Simulation summary

epsilon-Fe2O3; r²SCAN+U; formation energy from the elements -1.67 eV per atom [observed: formation enthalpy = -797.9 kJ/mol (acid solution calorimetry)]
tetragonal Ba3O2(O2) in I4/mmm; r²SCAN; calculated electronic band gap 1.98 eV
TiV2C3 in C2/m; PBEsol+DMFT at 600 K with a fixed double counting; spectral weight on magnetic ions normalised to the total at the poorer edge of the DMFT energy gap, assigned 0 if there is no gap or a broad band sets it 0.00 %
monoclinic Ru2Cu4Si in Cm; r²SCAN; magnetic moment per atom 0.00 μB per atom
SrFeSi in P-6m2; r²SCAN; formation energy from the elements -0.15 eV per atom
cubic LaCoO3 in Pm-3m; r²SCAN; shear modulus μ 141 GPa; E 347 GPa [observed: LaCoO3 (R-3c): Young's modulus = 83 GPa (ceramic)]
Zr2NbAl in P42/mmc; r²SCAN; formation energy from the elements -0.19 eV per atom
rhombohedral FeIr2Cu in R-3m; r²SCAN; shear modulus μ 116 GPa; E 302 GPa
HfNbMn3Al in P63mc, (11-20) surface; r²SCAN; surface energy γ 2.16 J/m²
monoclinic Ca3HfO5 in C2/m; r²SCAN; formation energy from the elements -3.39 eV per atom
orthorhombic Zr2Zn2Sn in Cmmm; r²SCAN; average volume per atom 18.8 Å³ per atom
rhombohedral SrThN2 in R-3m; r²SCAN; K0 124 GPa
orthorhombic PdGeO4 in Cmmm; r²SCAN; calculated electronic band gap 0.00 eV
CdAl3Sb5 in C2; r²SCAN+rVV10; formation energy from the elements -0.13 eV per atom
rhombohedral BiNi2TiO6 in R-3; r²SCAN+U+rVV10 (remark: the magnetic order is undecided); magnetic moment per atom 0.00 μB per atom
rhombohedral MgZnGa2AlAs3S2 in R3m; HSE; magnetic moment per atom 0.00 μB per atom
AgSi3As5 in P63mc; r²SCAN+rVV10; formation energy from the elements 0.03 eV per atom
rhombohedral CrWN2 in R-3m; r²SCAN; mass per unit volume 10.43 g/cm³; E_hull (compound itself excluded from the hull) 360 meV atom⁻¹; energy of cohesion 5.57 eV per atom; electronic DOS g(EF) 0.38 per eV per atom
rhombohedral ScBi3As4 in R-3m; r²SCAN+rVV10; average volume per atom 25.1 Å³ per atom
(211)-oriented cubic Pa3C4 surface in I-43d; r²SCAN; surface energy γ 0.79 J/m²
Ba2Sb2O7 in Imma; r²SCAN; mass per unit volume 6.42 g/cm³; E_hull (compound itself excluded from the hull) 19 meV atom⁻¹; energy of cohesion 4.88 eV per atom
(110)-oriented Heusler ScPd2Pb surface; r²SCAN; surface energy γ 1.03 J/m²
cubic Ti5Cu8Zn3 in Pm-3m; r²SCAN; K0 142 GPa
monoclinic AuIrO4 in C2/m; r²SCAN+rVV10; average volume per atom 12.9 Å³ per atom